Q: What does Boltzmann equation in the hybrid HSE06 give for Y3MoO6 [R-3] (remark: without scattering by spins)?
A: The max-to-min anisotropy ratio of the phonon thermal conductivity at 300 K from HSE06 BTE calculations is 1.20, the HSE06 Boltzmann-transport lattice thermal conductivity κ_l along the poorest-conducting direction at 300 K is 12.72 W m⁻¹ K⁻¹ and the average lattice thermal conductivity at 300 K (HSE06) is 14.41 W m⁻¹ K⁻¹.

Task: estimate the r²SCAN with the coupling to phonons result for AuCu3-type ScIn3 [Pm-3m].
Answer: Sommerfeld constant γ from r2SCAN 7.95 mJ/(mol K²)

Experiment gives Cu6As4S9 (P1) a density of 4.46 g/cm³ (sinnerite, synthetic, calculated from cell, X-ray cell).
Task: estimate the r²SCAN+rVV10 result for sinnerite (Cu6As4S9).
Answer: density 4.53 g/cm³, energy relative to competing phases 30 meV/atom and crystal binding energy relative to isolated atoms 3.68 eV atom⁻¹

Q: What does r2SCAN give for RuB4 [Pmmn]?
A: The shear elastic modulus is 207 GPa and the tensile modulus is 498 GPa.

Q: What does r²SCANh give for thiospinel magnesium thiochromite?
A: The ΔH_f is -1.31 eV atom⁻¹.

Q: What does r²SCAN with the coupling to phonons give for Pd3Sr2As3 [Immm]?
A: The electronic heat capacity coefficient calculated with r2SCAN, after any correction for spin-orbit interaction is 8.66 mJ/(mol K²).

Q: What does Boltzmann equation in r²SCAN give for InZn2AgPo4 [I-42m]?
A: The ratio of coherence conductivity κ_c to total lattice thermal conductivity κ_L at 300 K (BTE with the r2SCAN functional) is 2.96 % and the r2SCAN BTE mode-averaged phonon linewidth normalized by frequency at 300 K is 2.26 %.

Experiment gives MgS (Fm-3m) an electronic permittivity of 5.11 (rock-salt).
Task: estimate the r²SCAN with independent particles and HSE06's gap result for niningerite (magnesium sulfide).
Answer: Abbe's number 24.1, polarization-dependent absorption edge shift 0.00 eV, high-frequency dielectric constant ε_∞ in the independent-particle approximation 5.05, theoretical maximum solar cell efficiency for a film 500 nm thick 0.0 % and absorption coefficient at 589 nm 0.00 per μm

Q: What does r2SCAN give for the (110) face of CdAg4Gd [F-43m]?
A: The surface energy γ is 1.06 J/m2.

Q: What does full matrix elements in PBEsol, on HSE06's bands give for AlCdCuS3 [Cm]?
A: The electron mobility μ_e (full matrix elements) is 440 cm2/V·s.

Task: estimate the r2SCAN result for Nb25Sr4O40 [P2/m].
Answer: K_0 186 GPa

Q: What does r²SCAN+rVV10 give for K2GeSe4 [P2_1/c]?
A: The κ_L along the highest-κ direction at 300 K (r2SCAN, BTE) is 0.51 W m⁻¹ K⁻¹.

When KZnF3 (Pm-3m) is measured, the density is 4.024 g/cm³ (cubic perovskite, 295 K, X-ray density).
Q: What does r2SCAN give for perovskite KZnF3 [Pm-3m]?
A: The density is 4.05 g/cm³, the energy relative to competing phases is -23 meV/atom and the crystal binding energy relative to isolated atoms is 3.83 eV atom⁻¹.

Task: estimate the r2SCAN result for the (100) surface of Hf3Zr2Si4 [P41212].
Answer: surface energy γ 2.11 J/m2

Task: estimate the r2SCAN result for the (0001) face of Co9Mg2Ho [R-3m].
Answer: work function 3.48 eV

Q: What does HSE06 give for MgMnPF [P4/nmm]?
A: The calculated lowest direct bandgap is 1.73 eV.

Task: estimate the HSE06 result for InMg2AgSe4 [Cm].
Answer: calculated lowest direct bandgap 1.16 eV

Q: What does r2SCAN give for SnHf3O8 [P2]?
A: The κ_L along the highest-κ direction at 300 K (r2SCAN, BTE) is 13.12 W m⁻¹ K⁻¹.

Q: What does HSE06 give for SnLi2Se3 [Cc]?
A: The calculated lowest direct bandgap is 2.17 eV and the calculated energy gap including spin-orbit interaction is 2.09 eV.

Q: What does an optimally tuned hybrid (PBE-based) give for wurtz-stannite MgCu2SiS4?
A: The optimally tuned α_SR is 25.6 % and the spread Ω of the Wannier function used in the optimal tuning is 3.56 Å².

Q: What does r²SCANh give for CdBaO2 [Pnma]?
A: The clamped-ion dielectric permittivity ε(∞) is 4.36, the lowest Γ-point optical vibrational wavenumber is 51 cm-1 and the maximum zone-center phonon frequency with LO-TO splitting is 497 cm-1.

Task: estimate the r2SCAN result for ordered Mg0.75Hg0.25Te [P-43m].
Answer: density 4.77 g/cm³, energy relative to competing phases 9 meV/atom and crystal binding energy relative to isolated atoms 2.67 eV atom⁻¹

Task: estimate the r2SCAN result for SrWN3 [P21/c].
Answer: high-frequency dielectric constant ε_∞ (r2SCAN) 5.72

When TiTe2 (P-3m1) is measured, the resistivity is 439 μΩ cm (single crystal, 295 K).
Q: What does r2SCAN give for CdI2-type titanium ditelluride (remark: relaxed again to a c axis 7% longer than its try's)?
A: The electron-phonon resistivity at 300 K is 88.0 μΩ·cm.

Task: estimate the HSE06 result for BeCd2Te3 [Cmc2_1].
Answer: calculated lowest direct bandgap 2.26 eV, calculated energy gap including spin-orbit interaction 1.96 eV, density 5.64 g/cm³ and energy relative to competing phases 22 meV/atom

Task: estimate the TASK result for Ti2SrO5 [Cmcm].
Answer: calculated difference between the minimum direct gap and the fundamental gap with the TASK functional 0.01 eV

Task: estimate the r²SCAN+rVV10 result for HgCs2AsBr6 [Fm-3m].
Answer: a-axis plasma frequency 2.76 eV, plasma frequency along the b axis 2.76 eV, c-axis plasma frequency 2.76 eV and max. eigenvalue of the ω_p tensor 2.76 eV

Q: What does r2SCAN give for Co4CuSe8 [F-43m]?
A: The shear elastic modulus is 22 GPa and the tensile modulus is 59 GPa.

Task: estimate the r2SCAN result for In2MgLi5 [R-3m] (spin-orbit: if heavy).
Answer: ρ_ph(300 K) along the best-conducting direction (r2SCAN, SOC-corrected where applicable) 10.76 μΩ·cm, ρ_max/ρ_min over directions (r2SCAN, SOC-corrected where applicable) 1.16, r2SCAN Ziman electron-phonon resistivity at 77 K, SOC-corrected where applicable 1.79 μΩ·cm, temperature coefficient of the phonon-limited resistivity at 300 K (r2SCAN, with any spin-orbit correction) 0.375 % per K, Drude relaxation time at 300 K (r2SCAN, with any spin-orbit correction) 10.3 fs and unscreened plasma frequency (r2SCAN, spin-orbit corrected where applicable) 6.49 eV

Task: estimate the Boltzmann equation in PET-MAD, on a structure that the potential relaxed and DFT didn't result for ZrSeS [P3m1] (temperature: 300).
Answer: wave-like tunneling fraction of κ_L at 300 K from the Boltzmann transport equation with a machine learning potential 0.99 %, four-phonon scattering rate normalized to the total rate for heat-carrying phonons at 300 K (BTE with MLP force constants) 7.6 %, phonon MFP at 50% of cumulative κ_L at 300 K from the Boltzmann transport equation with an MLIP 44.9 nm, κ_lat (a axis, 300 K, MLIP-BTE) 10.44 W m⁻¹ K⁻¹, BTE-calculated LTC along the b axis at 300 K using a machine-learning force field (MLFF) 10.44 W m⁻¹ K⁻¹ and κ_L along c at 300 K (MLIP-BTE) 0.89 W m⁻¹ K⁻¹

Q: What does r2SCAN give for the (110) face of B20 TcSi?
A: The surface energy γ is 2.49 J/m2.

Measurements on SnS2 (P-3m1) find a thermal conductivity of 3.45 W/(m K) (nanostructure, 16 nm, in the basal plane, 295 K, microfabricated thermoelectric measurement platform).
Q: What does Boltzmann equation in r²SCAN+rVV10 give for tin disulfide (SnS2) [R-3m]?
A: The ratio of coherence conductivity κ_c to total lattice thermal conductivity κ_L at 300 K (BTE with the r2SCAN functional) is 1.31 %, the r2SCAN BTE mode-averaged phonon linewidth normalized by frequency at 300 K is 1.88 % and the average lattice thermal conductivity at 300 K (r2SCAN+rVV10) is 10.2 W m⁻¹ K⁻¹.